Simulation summary

La$_{2}$TiMnS$_{6}$ in Fm-3m, No. 225; DFT (PBE); DOS within ~0.2 eV of E$_{F}$: 0.433 states/eV per atom; largest local magnetic moment (spin contribution): 2.604 μB
molybdic anhydride (MoO$_{3}$) in Cmcm, No. 63, +1.2% [001] uniaxial strain; rev-vdW-DF2; V/N: 13 Å³/atom; vs experiment: unstrained MoO3 (Pnma): volume = 12.69 Å³/atom (diffraction)
trigonal elemental selenium, +2% [0001] uniaxial strain; PBE+D3(BJ) (remark: doubtful: the gap is so narrow that the bands may be inverted); conduction-band effective mass: 0.06 m₀
HfSn3O8 in P-42m, at 4 GPa; revPBE (remark: doubtful); orientationally averaged effective hole mass (harmonic average): 1.445 m₀
LiPtCdGa in F-43m; DFT (PBEsol); elastic modulus C$_{44}$: 53.09 GPa; isotropic Poisson ratio (VRH): 0.391
silicon(IV) oxide (SiO$_{2}$) in Fddd, No. 70, under uniaxial strain of +3.6% in the [001] direction, other dimensions fixed; HSE06@PBE; computed bandgap energy: 7.3 eV; vs experiment: unstrained SiO2 (quartz, P3121): band gap = 9.0 eV (approximate)
thallium phosphide (TlP), nanosheet; DFT (r2SCAN); total density of states (TDOS) at E$_{F}$: 0.444 states/eV per atom
L12 Pd3Fe in Pm-3m, +1.2% biaxial strain in the (001) plane; DFT (PBE); DOS within ~0.2 eV of E$_{F}$: 0.854 states/eV per atom; Fermi-surface average of v$_{F}$: 3.101 10⁵ m/s; spin polarization near the Fermi level: -46.72 %; largest local magnetic moment (spin contribution): 3.312 μB; vs experiment: unstrained Pd3Fe (Cu3Au type, Pm-3m): ordered moment = 2.7 μB (for Fe)
Pt3IrAl4 in R3; PET-OMat-S (machine-learned potential) (remark: without LO-TO splitting); highest optical phonon frequency at Γ: 353 cm⁻¹
ordered Sc$_{0.4}$In$_{0.2}$Al$_{0.2}$Ga$_{0.2}$N in Cm, No. 8, +3% isotropic strain within the (001) plane; r²SCAN+rVV10; orientationally averaged effective hole mass (harmonic average): 0.766 m₀
PVO$_{4}$ in Cmmm, No. 65, +2.4% isotropic strain within the (001) plane; rVV10; magnetic moment: 0.0 μ_B/atom
β-carborundum, +1% isotropic strain within the (111) plane; DFT (LDA); energy relative to the unstrained structure: 3.735 meV atom⁻¹; average in-plane stress (σ$_{xx}$ + σ$_{yy}$)/2 (tensile > 0): 5.884 GPa